DFT results

| Formula | Space group | System | Functional | Remark | Result | experimental value |
|---|---|---|---|---|---|---|
| LiCaScF6 | P3 | - | r2SCAN | doubtful | hole mass (harmonic mean over directions) 4.321 m_e | - |
| HfSn3O8 | P2 | - | r²SCAN+D3(BJ)-ATM | doubtful: it includes the strain energy of another functional's geometry | energy of mixing from SnO2 and HfO2 in the Pbcn structure 10.15 meV/atom | - |
| Ba₂IrZnO₆ | Fm3̄m | at p = 3 GPa | AM05+U | not the ground state | volume 12.5 Å³ per atom | - |
| Cs₂SeCl₄Br₂ | I4/mmm | +3% biaxial strain in (001), no Poisson relaxation | PBEsol | - | energy relative to the unstrained cell 4.243 meV/atom; mean in-plane stress, positive in tension 0.660 GPa | - |
| Mg₂Zn₂S₃Te | Cmmm | - | PBEsol | - | lowest optical phonon at the zone centre (negative if imaginary) -112.9 cm⁻¹ | - |
| BaGaN | P4/nmm | at the lattice parameters of SrGaN | PBEsol | - | mean distance to the nearest neighbour 2.108 Å; mean distance from the Ba site to its 5 nearest neighbours 2.690 Å | - |
| tetragonal zircon BiVO₄ | - | - | r2SCAN | without LO-TO splitting | highest zone-center phonon 877 cm⁻¹ | highest zone-centre phonon = 858 cm⁻¹ (Raman) |
| Sn₂TiS₆ | C2/m | - | vdW-DF2 | - | volume 24.4 Å³ per atom | - |
| PbHgSe₂ | R3m | - | rVV10 | - | volume 33.8 Å³ per atom | - |
| SrPtZn | P6₃/mmc | at the lattice parameters of BaPtZn | r2SCAN | - | mean distance to the nearest neighbour 2.856 Å; mean distance from the Sr site to its 12 nearest neighbours 3.433 Å | - |
| MgHgZn₂Se₄ | P3m1 | - | PBEsol | - | theoretical band gap 0.34 eV | - |
| AuPbCl3 | Pm | - | HSE06+BSE | - | binding energy of the lowest direct exciton 1.161 eV; energy of the lowest bright exciton 3.532 eV; refractive index at 589 nm with excitons 2.200 | - |
| Li2Ga2S3Se | C2 | - | r2SCAN | - | formation energy -1.17 eV per atom | - |
| half-Heusler YNiBi | - | - | HSE06 | - | theoretical band gap 0.33 eV | - |
| ZrSn₂SSe₅ | P3m1 | - | r²SCAN+rVV10 | - | hole mass (harmonic mean over directions) 0.829 m_e | - |
| MoGa₃ | Pm3̄m | - | HSE06 | - | magnetic moment 0.45 μB per atom | - |